Computed values

DFT-r2SCAN gives trigonal P<sub>2</sub>O<sub>2</sub>S in P-3m1, trigonal a DOS within ~0.2 eV of E<sub>F</sub> of 0.171 states/eV per atom.

DFT-PBEsol gives tetragonal K<sub>2</sub>LiIrCl<sub>6</sub> in I4/m, tetragonal (at the lattice parameters of Rb<sub>2</sub>LiIrCl<sub>6</sub>) a lowest optical-branch frequency at the BZ center (negative for an imaginary mode) of -27.12 cm-1.

DFT-HSE06 gives tetragonal TaTe<sub>4</sub> in P4/mcc, tetragonal a theoretical bandgap energy of 0.00 eV. Experimentally, TaTe4 (P4/mcc) has a band gap of 0 eV (metallic, no gap).

M05-2X gives rhombohedral SnGeO<sub>3</sub> in R-3, rhombohedral a theoretical direct gap E<sub>g</sub>,dir of 6.300 eV.

DFT (LDA) predicts that orthorhombic FeRu<sub>3</sub>Ga<sub>12</sub> in Amm2, orthorhombic ((001) in-plane biaxial strain of +3.6%) has a theoretical bandgap energy of 0.26 eV.

DFT-PBEsol gives LiNbO3-type ZnGeO3 in R3c (+1% uniaxial strain along [11-20]) an energy relative to the unstrained structure of 0.899 meV/atom and a uniaxial stress (+ tensile, − compressive) of 3.012 GPa.

rSCAN gives pyrite PtN<sub>2</sub> (remark: doubtful: it includes the strain energy of another functional's geometry) an E<sub>f</sub> of 0.32 eV atom⁻¹.

DFT-PBEsol gives tetragonal SrLa<sub>2</sub>Zn<sub>3</sub> in P4/mmm, tetragonal (at the lattice parameters of CaLa<sub>2</sub>Zn<sub>3</sub>) a ρ<sub>0λ</sub> along c of 22.80 10⁻¹⁶ Ω m².

DFT-r2SCAN predicts that tetragonal W<sub>2</sub>IrRh in I4/mmm, tetragonal has an E<sub>f</sub> of -0.23 eV atom⁻¹.

DFT-HSE06 gives rhombohedral Na<sub>2</sub>Li<sub>2</sub>CaP<sub>2</sub> in R-3m, rhombohedral (remark: without LO-TO splitting) an ω<sub>max</sub>(Γ) of 410 cm-1.

DFT-HSE06 gives Au1 Br6 Cs1 in R-3 a theoretical direct gap E<sub>g</sub>,dir of 1.567 eV.

MACE-MPA-0 (machine-learned potential) predicts that hexagonal Ag<sub>3</sub>In<sub>2</sub>Ge in P6/mmm, hexagonal has a bulk modulus K of 51 GPa.

r2SCAN+rVV10 predicts that Ni4Ag in Immm has a DOS within ~0.4 eV of E<sub>F</sub> of 1.071 states/eV per atom, a near-E<sub>F</sub> spin polarization of -70.87 % and a largest local magnetic moment (spin contribution) of 0.775 μ_B.

DFT-HSE06 predicts that cubic SrPdZn<sub>4</sub> in F-43m, cubic has a theoretical bandgap energy of 0.00 eV.

DFT-r2SCAN predicts that orthorhombic KAuO<sub>2</sub> in Cmcm, orthorhombic has a low-frequency dielectric constant of 6.0.

PET-OMat-S (machine-learned potential) gives rhombohedral Ta<sub>2</sub>W<sub>4</sub>Ru in R-3m, rhombohedral an average volume per atom of 16.4 Å³ per atom.

MACE-MPA-0 (machine-learned potential) gives trigonal Ag<sub>2</sub>Ga<sub>3</sub> in P-3m1, trigonal a lowest optical-branch frequency at the BZ center (negative for an imaginary mode) of 45.18 cm-1.

DFT-PBEsol gives hexagonal SrIn<sub>5</sub> in P6/mmm, hexagonal a lowest optical-branch frequency at the BZ center (negative for an imaginary mode) of 34.30 cm-1.

PET-OMAD-S (machine-learned potential) predicts that B3AlNSb3 in R3m has a lowest optical-branch frequency at the BZ center (negative for an imaginary mode) of -275.6 cm-1.

DFT-r2SCAN predicts that monoclinic Au<sub>2</sub>MgSiO<sub>4</sub> in C2/m, monoclinic (remark: doubtful) has a mean electronic dielectric constant ε<sub>∞</sub> of 7.801 and an orientationally averaged refractive index in the long-wavelength limit of 2.793.

DFT-r2SCAN gives D022 VNi<sub>3</sub> ((001) in-plane biaxial strain of -1.5%) a strain perpendicular to the (001) plane of 1.651 %.

DFT (LDA) predicts that hexagonal Mg<sub>4</sub>IrNiIn<sub>2</sub> in P-6m2, hexagonal has a DOS within ~0.2 eV of E<sub>F</sub> of 0.542 states/eV per atom.

optB88-vdW gives monoclinic RbSbO<sub>2</sub> in C2/c, monoclinic (remark: doubtful: it includes the strain energy of another functional's geometry) an E<sub>f</sub> of -1.64 eV atom⁻¹.

MS1 predicts that cubic ErAu<sub>5</sub> in F-43m, cubic has a magnetization M of 0.46 Bohr magnetons per atom.